DFT results

## S (space group P3121, #152)
PBE+D3(BJ) results
stiffness matrix element C33: 123.7 GPa
stiffness matrix element C44: 11.78 GPa
Poisson's ratio (Hill): 0.259
experiment: S (amorphous, glassy): Poisson's ratio 0.379 (273 K)

## ZnCd2Se3 (space group I-4m2, #119)
DFT-PBE results
stiffness matrix element C33: 64.54 GPa
stiffness matrix element C44: 24.03 GPa
Poisson's ratio (Hill): 0.336
longitudinal sound velocity v_l (polycrystalline): 3.700 km/s
polycrystalline transverse sound velocity: 1.837 km/s
elastic Debye temperature θ_D: 203.0 K

## ordered BiOBr0.5I0.5 (space group P4mm, #99)
PBE+D3 results
stiffness matrix element C33: 33.07 GPa
stiffness matrix element C44: 16.89 GPa
Poisson's ratio (Hill): 0.256

## Li2TaVO6 (space group R-3)
DFT-PBE results
stiffness matrix element C33: 281.8 GPa
stiffness matrix element C44: 108.6 GPa

## wurtzite CdTe (space group P63mc)
DFT-PBEsol results
stiffness matrix element C33: 69.83 GPa
stiffness matrix element C44: 11.69 GPa
Poisson's ratio (Hill): 0.349
longitudinal sound velocity v_l (polycrystalline): 3.193 km/s
polycrystalline transverse sound velocity: 1.538 km/s
elastic Debye temperature θ_D: 158.4 K
experiment: CdTe (F-43m): longitudinal speed of sound 3.08 km/s; CdTe (sphalerite, F-43m): Debye temperature 164 K (0 K); CdTe (zincblende, F-43m): Poisson's ratio 0.41, transverse speed of sound 1.7 km/s (300 K)

## CdS (space group P63mc), on the lattice of CdSe
DFT-PBEsol results
stiffness matrix element C33: 64.65 GPa
stiffness matrix element C44: 17.21 GPa
Poisson's ratio (Hill): 0.247
longitudinal sound velocity v_l (polycrystalline): 3.686 km/s
polycrystalline transverse sound velocity: 2.137 km/s
elastic Debye temperature θ_D: 231.8 K
experiment: unstrained CdS (P63mc): C33 93.8 GPa, Poisson's ratio 0.364 (isotropic average of measured elastic constants), longitudinal speed of sound 4.5 km/s (single crystal, 300 K, piezoelectrically active mode); unstrained CdS (hexagonal, P63mc): C44 14.7 GPa (single crystal, 293 K, ultrasonic); unstrained CdS (hexagonal, class 6mm, P63mc): transverse speed of sound 1.8 km/s (piezoelectrically stiffened shear mode v4D); unstrained CdS (wurtzite, P63mc): Debye temperature 219 K (0 K)

## ordered MgS0.5Se0.5 (space group P-4m2, #115)
DFT-PBEsol results
stiffness matrix element C33: 63.75 GPa
stiffness matrix element C44: 24.34 GPa
Poisson's ratio (Hill): 0.359
longitudinal sound velocity v_l (polycrystalline): 5.231 km/s
polycrystalline transverse sound velocity: 2.450 km/s
elastic Debye temperature θ_D: 283.5 K

## GaIn2P3 (space group I-4m2, #119)
DFT-PBEsol results
stiffness matrix element C33: 106.3 GPa
stiffness matrix element C44: 48.32 GPa
Poisson's ratio (Hill): 0.279
Vickers hardness H_V from an empirical formula: 5.609 GPa
longitudinal sound velocity v_l (polycrystalline): 5.125 km/s
polycrystalline transverse sound velocity: 2.838 km/s